Computed values

* SnPtS2Se2 (No. 164), +1% equibiaxial strain in (0001): HSE06+D3(BJ) calculated band-gap energy 0.42 eV
* ordered In0.5Al0.5Te (No. 140): GGA-PBEsol ρ 5.704 g/cm3, average nearest-neighbor distance 2.818 angstrom, cell parameter a 8.324 angstrom, c lattice constant 6.671 angstrom, mean Te-site bond distance (CN = 2) 2.646 angstrom
* ScKTe2 (No. 164): LDA conduction-band effective mass 0.63 m_0
* W2IrCo (No. 123): PET-OMat-S (machine-learned potential) Hill shear modulus 138.7 GPa, isotropic Young's modulus in the Voigt–Reuss–Hill (VRH) scheme 360.1 GPa, elastic constant C11 570.9 GPa, elastic constant C12 108.9 GPa, elastic constant C13 217.5 GPa, elastic constant C33 444.6 GPa
* molybdenum diarsenide (No. 12), uniaxial strain ε = +4.5% along [001]: GGA-PBEsol volume 16.9 Å³/atom [lab value: unstrained MoAs2 (C2): volume = 16.77 Å³/atom (diffraction)]
* TaNb3AsBi3 (No. 25), uniaxial strain ε = +2.4% along [010]: r²SCAN lowest ω_opt(Γ) (< 0 if imaginary) 42.19 1/cm
* RuPt2AgAl2 (P-4m2): GGA-PBEsol lowest ω_opt(Γ) (< 0 if imaginary) 84.41 1/cm, basal-plane resistivity due to electron-phonon scattering at 300 K 23.45 uOhm cm, ρc (phonon-limited, 300 K) 73.62 uOhm cm, electron-phonon interaction constant lambda 0.255, mean free path le of conduction electrons at 300 K 6.739 nm
* SnSi3 (P-4m2), at 1 GPa: r²SCAN cell parameter a 4.017 angstrom, c lattice constant 5.727 angstrom, ρ 3.648 g/cm3, average nearest-neighbor distance 2.428 angstrom, d_min(Sn–first shell) 2.552 angstrom, longest Sn bond length in the first coordination shell 2.552 angstrom
* V5Au (No. 65): HISS θD from elastic constants 391.6 K
* stannite copper zinc germanium selenide (No. 121), +1% equibiaxial strain in (001): LDA calculated band-gap energy 0.00 eV [lab value: unstrained Cu2ZnGeSe4 (phase not stated): band gap = 1.6 eV (direct)]
* ordered Cd0.875Zn0.125Te (No. 156): SG4 conduction-band effective mass 0.07 m_0
* ordered Ge0.25Si0.75C (No. 115): HISS calculated band-gap energy 2.74 eV
* Au2ZnSnTe4 (No. 121): r2SCAN+D3(BJ)-ATM calculated band-gap energy 0.00 eV
* SrNi2Si2 (No. 139): r²SCAN N(E) within ~0.4 eV of EF 0.557 states/eV per atom
* 3R-WS2 (R3m), -1.2% uniaxial strain along [1-100]: DD-RSH-CAM calculated band-gap energy 1.63 eV [lab value: unstrained WS2 (3R, R3m): optical gap = 2.07 eV]
* Tl2Ga2S3Te (No. 156): LAK (remark: doubtful: it includes the strain energy of another functional's geometry) formation energy per atom -0.34 eV/atom
* calcium peroxide (No. 15), uniaxially strained by +3% along [010], zero transverse strain: DD-RSH-CAM calculated band-gap energy 7.89 eV
* ordered Cd0.6Zn0.4Te (No. 160), uniaxially strained by +3% along [11-20], zero transverse strain: GGA-PBEsol (remark: without LO-TO splitting) highest Γ-point phonon frequency 181 1/cm
* HgZn3Se2Te2 (No. 156), uniaxially strained by +3% along [11-20], zero transverse strain: r2SCAN+rVV10 (remark: doubtful: the gap is so narrow that the bands may be crossed or inverted) calculated band-gap energy 0.03 eV
* AlB4N5 (I-4m2), at 2.5 GPa: r2SCAN50 calculated band-gap energy 7.64 eV
* Cs2Sn2Te5S (No. 1): GGA-PBEsol transverse elastic wave velocity in the polycrystal 1.039 km/s, θD from elastic constants 101.6 K
* InGaAl4N6 (No. 156): GGA-PBEsol K0 184 GPa
* SrAl2GaGe (No. 44): HSE06 calculated band-gap energy 0.00 eV
* TiNbWN3 (Cm): PET-OMAD-S (machine-learned potential) (remark: without LO-TO splitting) highest Γ-point phonon frequency 634 1/cm
* SbSO (No. 139), uniaxial strain ε = +1% along [110]: r2SCAN+D3(BJ)-ATM+SOC calculated band-gap energy 0.00 eV
* Mo2AlC MAX phase (P63/mmc): r2SCAN+SOC volume 13.2 Å³/atom
* Sc2Ga2AlN5 (No. 160): GGA-PBEsol conduction-band effective mass 0.48 m_0
* TiNbMoPt (No. 216): SevenNet-l3i5 (machine-learned potential) formation energy per atom -0.52 eV/atom
* MnCuZn6 (P4/mmm), -2% biaxial strain in the (001) plane: r2SCAN+rVV10 volume 13.4 Å³/atom
* LaIr2B2N (No. 139), uniaxially strained by +1.6% along [001], zero transverse strain: HSE03 lowest ω_opt(Γ) (< 0 if imaginary) 100.1 1/cm
* Nb2Ru3In (No. 123): r2SCAN+rVV10 N(E) within ~0.2 eV of EF 0.789 states/eV per atom
* BaNi2P2 (No. 139): CHGNet 0.3.0 (machine-learned potential) volume 18.5 Å³/atom